Simulation summary

When Sr2TiSnO6 [I4/m] (+1.5% uniaxial strain along [001]) is calculated with PET-MAD-S 1.6 (machine-learned potential), the volume is 12.7 Å3/atom.
We ran PET-OMat-S (machine-learned potential) on Ta5NbN6 [Imm2] (biaxial ε_∥ = +1.6%, (001) plane) and found that its volume is 11.8 Å3/atom.
When CoFe [Pm-3m] is calculated with PET-OMat-S (machine-learned potential), the volume is 11.5 Å3/atom. When it is measured, the volume is 11.66 Å³/atom (diffraction).
We ran PET-MAD-S 1.6 (machine-learned potential) on BaCuTeF [P4/nmm] and found that its volume is 22.9 Å3/atom.